First-principles data

| Crystal | Symmetry | System | Method | Remark | Result | lab value |
|---|---|---|---|---|---|---|
| MoSeTe | - | atomically thin sheet, 180°-twisted bilayer, Te-on-Se stacking | revPBE | doubtful | ionisation energy 5.4 eV | - |
| monoclinic Ge4SSeTe2 | Pm, No. 6 | - | LDA | doubtful: the gap is so narrow that the bands may be inverted | effective mass of electrons 0.29 m₀ | - |
| ferroelectric LiTaO3 | R3c | - | PBE | doubtful | orientationally averaged effective hole mass (harmonic average) 2.116 m₀ | - |
| cubic intermetallic Ta2MoCo | Fm-3m, No. 225 | - | PBE | - | net magnetization 0.2 μB per atom | - |
| hcp niobium metal | P6_3/mmc, No. 194 | - | r²SCAN | - | electronic DOS in a window of about ±0.4 eV centered on the Fermi energy 1.305 states/eV per atom | - |
| ordered AlSe0.5S0.5 | - | atomically thin sheet, parallel-stacked bilayer with Se in the hollow position | BLYP+D3 | - | calculated bandgap energy 1.9 eV | - |
| indium monotelluride (InTe) | - | atomically thin sheet, parallel-stacked bilayer with Te in the hollow position | HSE06 | - | electron affinity (EA) 3.8 eV | - |
| Mo2As2O | R-3m | - | BLYP | - | electronic DOS in a window of about ±0.4 eV centered on the Fermi energy 0.903 states/eV per atom | - |
| C15 ZrFe2 | Fd-3m, No. 227 | - | PBE | - | net magnetization 1.0 μB per atom | net moment 1.15 μB/atom (at 4.2 K, from the saturation magnetisation, on a single crystal) |
| tetragonal silver lithium bismuth antimonide (Ag2Li4BiSb) | P4/mmm, No. 123 | 1:1 superlattice | PET-MAD-S 1.6 (machine-learned potential) | doubtful: the cells may differ in a second way, such as a distortion that only some of them made, so their differences needn't come from the stated change | formation enthalpy -0.4 eV per atom | - |
| SnS2 | - | sheet, two layers, parallel, S over Sn | LDA | - | interlayer binding energy of the bilayer 0.147 J m-2 | - |
| SbGaSe2S | - | atomically thin sheet, parallel-stacked bilayer, Se on top of S | PET-MAD-S 1.6+D3(BJ) (machine-learned potential) | - | interlayer binding energy of the bilayer 0.214 J m-2 | - |
| molybdenum ditelluride (MoTe2) | - | atomically thin sheet | HSE06@PBE | - | calculated bandgap energy 1.7 eV | - |
| In2TeSe | - | sheet, two layers, parallel, Se over Te | PBE+D3(BJ) | doubtful | electron affinity (EA) 4.2 eV | - |
| orthorhombic ordered Hf0.5Ti0.5Si | Pmc2_1, No. 26 | 1:1 superlattice | PBEsol | - | electronic DOS in a window of about ±0.4 eV centered on the Fermi energy 0.352 states/eV per atom | - |
| BiSbSeTe2 | - | atomically thin sheet, bilayer, 0° twist, Te atop Te | r2SCAN+rVV10 | doubtful | ionisation energy 5.0 eV | - |